Calculated properties

formula & symmetry & case & functional & remark & result & measured \\
\hline
FeSc$_2$Si$_2$ & C2/m & - & r²SCAN & - & separation of the closest pair of atoms 2.250 Å & - \\
ordered WS$_{1.4}$Se$_{0.6}$ & Cm & - & rVV10 & - & computed largest spacing between adjacent energy levels near the Fermi level 0.949 eV; computed E$_{LUMO}$ − E$_{HOMO}$ 0.949 eV & WS1.4Se0.6 (alloy, P63/mmc): optical gap 1.81 eV (1 layer, micro-photoluminescence peak) \\
ordered BiSbS$_{1.5}$Se$_{1.5}$ & - & substitutional silicon on the antimony site (Si$_\text{Sb}$) (6-fold site) in a sheet, 1 out of 12 & HSE & doubtful & M$_{tot}$ per cell 1 Bohr magnetons & - \\
Ag$_6$Pd$_2$Mg(001) surface & C2/m & film thickness 18.0 Å & GGA-PBEsol & - & computed electronic band gap 0.0 eV & - \\
CuAgBa$_2$ & R3m & - & AM05 & - & density of states N(E) averaged over approximately E$_F$ ± 0.2 eV 0.518 states/eV per atom; mean Fermi speed 4.341 10⁵ m/s & - \\
Ga$_3$Cu$_3$Se$_2$Te$_4$ & C2 & substitutional nickel on the copper site (Ni$_\text{Cu}$) (site 3 of 3), 16.7% Ni-doped & r2SCAN+rVV10 & - & M$_{tot}$ per cell 1 Bohr magnetons; maximum site-projected spin moment 0.876 Bohr magnetons & - \\
SnInAg$_2$Au$_8$ & C2/m & - & PET-MAD-S 1.6 (machine-learned potential) & - & cell volume per atom 18 Å³/atom & - \\
InAg$_2$ & P$\bar{6}$2m & substitutional cadmium on the indium site (Cd$_\text{In}$) (site 1 of 2), 1 out of 9 & DFT-LDA & doubtful: it includes the strain energy of another functional's geometry & substitution energy -0.2 eV & - \\
ordered BiSbSe$_{1.5}$Te$_{1.5}$ & - & neutral antisite antimony on the tellurium sublattice (Sb$_\text{Te}$) (6-fold site) in a sheet, pure-element reservoirs, 20-atom supercell & HSE & - & E$_{form}$ 1.3 eV & - \\
Zn$_6$Ir$_3$Mg$_2$ & C2/m & - & r²SCAN & - & separation of the closest pair of atoms 2.573 Å & - \\
B2 CuPd & - & - & WC & - & density of states N(E) averaged over approximately E$_F$ ± 0.4 eV 1.115 states/eV per atom & - \\
Al$_3$IrCa$_3$Si$_2$(10$\bar{1}$0) surface & P$\bar{6}$2m & film thickness 5.9 Å & r2SCAN+rVV10 & - & density of states N(E) averaged over approximately E$_F$ ± 0.2 eV 1.150 states/eV per atom & - \\
GaIn$_2$Te$_3$ & P$\bar{3}$m1 & - & r²SCAN & - & cell parameter a 4.323 Å; lattice parameter c 10.63 Å & - \\
Mg2Mo3O8 & P63mc & W substituting for Mo, 1 in 6 & GGA-PBEsol & doubtful: this method may have relaxed the cell to another structure than the given one & density of states N(E) averaged over approximately E$_F$ ± 0.4 eV 0.080 states/eV per atom & - \\
Ni$_2$Ge$_3$O$_8$ & C2/m & - & r²SCAN & - & cell volume per atom 10 Å³/atom & - \\
Co$_2$Fe$_6$N & I4/mmm & - & GGA-PBEsol & - & density of states N(E) averaged over approximately E$_F$ ± 0.2 eV 0.925 states/eV per atom; electron spin polarization in an energy window around E$_F$ -35.50 %; G$_H$ 92.82 GPa; polycrystalline Young's modulus (Hill) 240.9 GPa; single-crystal elastic constant C11 259.9 GPa; single-crystal elastic constant C12 127.8 GPa & - \\
Ti4CoBi2 & I4/mcm & (101) surface, 6.5 Å film & r²SCAN & - & density of states N(E) averaged over approximately E$_F$ ± 0.2 eV 1.019 states/eV per atom & - \\
SnTi$_2$Ba$_3$O$_9$ & P$\bar{3}$m1 & neutral native oxygen interstitial (O$_\text{i}$), supercell of 30 atoms & r²SCAN & - & maximum displacement of a host atom from its unrelaxed position 0.820 Å & - \\
L12 Ru$_3$Nb & Pm$\bar{3}$m & substitutional zinc on the niobium site (Zn$_\text{Nb}$), 1 out of 8 & HSE & - & substitution energy 2.2 eV & - \\
wurtzite magnesium selenide & P6$_3$mc & substitutional platinum on the magnesium site (Pt$_\text{Mg}$), 1 out of 24 & DFT-LDA & - & M$_{tot}$ per cell 2 Bohr magnetons; maximum site-projected spin moment 0.959 Bohr magnetons & - \\
ordered Mg$_{1.5}$Zn$_{0.5}$SnO$_4$ & Imm2 & neutral native magnesium interstitial (Mg$_\text{i}$), supercell of 28 atoms & HSE & - & computed largest spacing between adjacent energy levels near the Fermi level 1.632 eV; computed E$_{LUMO}$ − E$_{HOMO}$ 1.632 eV & - \\
Zn$_4$Cu$_3$Pt & Pmma & - & HSE03 & - & density of states N(E) averaged over approximately E$_F$ ± 0.4 eV 0.251 states/eV per atom & - \\
CoMnSi$_2$ & C2/m & - & GGA-PBEsol & - & bulk modulus B 252 GPa & - \\
Cd4Zn3S7 & Imm2 & - & PET-MAD-S 1.6 (machine-learned potential) & - & bulk modulus B 66 GPa & - \\